Computed values

| Crystal | Space group | System | Method | Remark | Result | measured |
|---|---|---|---|---|---|---|
| B1 N1 | P-6m2 | - | GFN1-xTB (tight binding) | - | volume 9.3 Å³/atom | B1 N1 (F-43m): volume 5.91 Å³/atom (diffraction) |
| MnFeNi6 | P4/mmm | +2% biaxial strain in the (001) plane | DFT-PBE | - | volume 11.4 Å³/atom | - |
| NiCu | P-3m1 | - | DFT-PBE | - | density of states within about 0.2 eV of the Fermi level 1.115 states/eV per atom; mean Fermi velocity 2.653 10⁵ m/s; spin polarisation near the Fermi level -62.17 %; largest spin moment on one atom 0.456 μB | - |
| α-MoSi2 | - | (110)-plane biaxial strain: +0.75% | DFT-PBE | - | lowest optical phonon at the zone centre (negative if imaginary) 253.3 cm⁻¹ | - |
| Cd1 Hg1 Se3 Sn1 | P3m1 | - | DFT (LDA) | - | volume 30.0 Å³/atom | - |
| Bi2 O6 Pb1 Sn1 | P4/mmm | - | DFT (LDA) | doubtful | density of states within about 0.2 eV of the Fermi level 0.290 states/eV per atom | - |
| Co2 Ge1 Si1 | Pmc2_1 | - | SevenNet-0 (machine-learned potential) | - | formation energy -0.40 eV/atom | - |
| CdI2-type CoBr2 | - | - | rev-vdW-DF2 | - | bulk modulus 23 GPa | bulk modulus 24.9 GPa |